First-principles data

rev-vdW-DF2 run on Mo₃SSe₅ (space group Cm), (001) biaxial strain, ε = -0.75% (remark: doubtful) finished: mean electron mass = 0.59 electron masses
DFT (PBEsol) run on Ag₂ZnSiSSe₃ (space group Cm), (001) biaxial strain, ε = -2.4% finished: mean electron mass = 0.13 electron masses
LAK run on Hf₃ZrO₈ (space group I4̄2m), (001) biaxial strain, ε = -1% (remark: doubtful) finished: mean electron mass = 1.00 electron masses
DFT (PBEsol) run on Mn2Hf2CSi2 (space group I4/mmm), spins ferromagnetic finished: density of states within about 0.4 eV of the Fermi level = 0.667 states/eV per atom, spin polarisation near the Fermi level = -13.65 %, largest spin moment on one atom = 0.730 μB
DFT-LDA run on C2Cl4N3P (space group Cmcm), at 2 GPa finished: hole mass (harmonic mean over directions) = 1.688 m_e
DFT (PBEsol) run on Pb₂ScBiO₆ (space group R3̄), uniaxially strained by +1.5% along [0001] finished: calculated band gap = 1.31 eV
DFT (PBEsol) run on V₃GaO₈ (space group Cm), collinear AFM, moments changing sign from one (010) plane to the next finished: net moment = 0.00 μB per atom
rev-vdW-DF2 run on MoReS₄ (space group P6̄m2) finished: spin polarisation near the Fermi level = 12.73 %, largest spin moment on one atom = 0.326 μB
hybrid DFT (HSE06) run on GeAs2O7 (space group P63/m) finished: calculated smallest direct gap = 4.790 eV
DFT (PBEsol) run on Ag2HgSnS2Se2 (space group Cm) (remark: doubtful) finished: extinction coefficient at 589 nm = 1.018
rev-vdW-DF2 run on InB₄N₂As₃ (space group R3m) finished: energy of formation = 0.10 eV per atom
hybrid DFT (HSE06) run on NaVN₂ (space group Fd3̄m) finished: calculated smallest direct gap = 1.322 eV, shear modulus (Hill average) = 21.92 GPa, Young's modulus (Hill average) = 61.96 GPa, elastic constant C11 = 135.5 GPa, elastic constant C12 = 111.3 GPa, elastic constant C44 = 32.62 GPa
DFT (r2SCAN) run on B-Ta₂O₅, uniaxially strained by -3% along [100] finished: volume = 11.9 Å³ per atom [experiment: unstrained Ta2O5 (Pmmm): volume 12.73 Å³/atom (diffraction)]
rVV10 run on Ge₂H₈NO₂P (space group P2₁/c) (remark: doubtful: it relaxed to a cell whose proportions differ from the given one's by over 8%; without LO-TO splitting) finished: top optical phonon = 3093 cm⁻¹
PBEsol+DMFT run on CoPt₂Ni (space group P4/mmm) finished: largest lasting moment of a d shell in the paramagnet = 1.199 μB, largest instantaneous moment of a d shell = 1.762 μB, mass enhancement of the quasiparticles = 2.289
SevenNet-0 (machine-learned potential) run on Hf₄Pt₃Pd (space group Pm) finished: volume = 18.7 Å³ per atom
hybrid DFT (HSE06) run on wolframite-type GaTaO₄ finished: calculated smallest direct gap = 5.413 eV
MACE-MPA-0 (machine-learned potential) run on NaHg₂GaO₄ (space group I4̄2m) finished: lowest optical phonon at the zone centre (negative if imaginary) = 33.95 cm⁻¹
PBEsol+SOC run on γ-MoC (space group P-6m2) finished: density of states within about 0.2 eV of the Fermi level = 0.216 states/eV per atom
SevenNet-0 (machine-learned potential) run on Pb₃Cd₂Se₅ (space group R3̄m) (remark: without LO-TO splitting) finished: top optical phonon = 154 cm⁻¹
DFT (PBEsol) run on Hf₂O₃ (space group C2/m) finished: volume = 12.6 Å³ per atom
DFT (r2SCAN) run on KAcCl4 (space group Imma) finished: hole mass (harmonic mean over directions) = 1.605 m_e, energy relative to the P4/mmm order = 13.26 meV/atom
DFT (r2SCAN) run on Ba6Ni5O15 (space group R32) finished: volume = 13.9 Å³ per atom
hybrid DFT (HSE06) run on La3YAu4Ge4 (space group C2/m) finished: energy of formation = -0.94 eV per atom
r²SCAN+D3(BJ) run on C4H5NO4Te (space group P-1) (remark: doubtful) finished: hole mass (harmonic mean over directions) = 5.097 m_e
vdW-DF2 run on Cr₅Mo₂ (space group I4/mmm) finished: energy of formation = 0.09 eV per atom
DFT (r2SCAN) run on Fe4Pd3Ni (space group I4/mmm) finished: net moment = 1.72 μB per atom
HSEsol run on TiVO₄ (space group P2₁2₁2₁) (remark: doubtful) finished: calculated band gap = 2.09 eV
DFT (r2SCAN) run on Ga₄B₄As₆BiSb (space group Pm) finished: mean distance from the B site to its 4 nearest neighbours = 2.252 Å
GLLB-SC run on GaAl₂P₃ (space group P3m1) finished: hole mass (harmonic mean over directions) = 0.326 m_e
OFR2 run on MoRu₄Co₃ (space group Cmm2) (remark: doubtful: it includes the strain energy of another functional's geometry) finished: energy of formation = 0.09 eV per atom
DFT (r2SCAN) run on Sn₂Cd₂S₃Se (space group P4/mmm) finished: density = 5.754 g/cm³, mean distance to the nearest neighbour = 2.828 Å, lattice constant a = 5.703 Å, lattice constant c = 5.655 Å, mean distance from the Sn site to its 6 nearest neighbours = 2.844 Å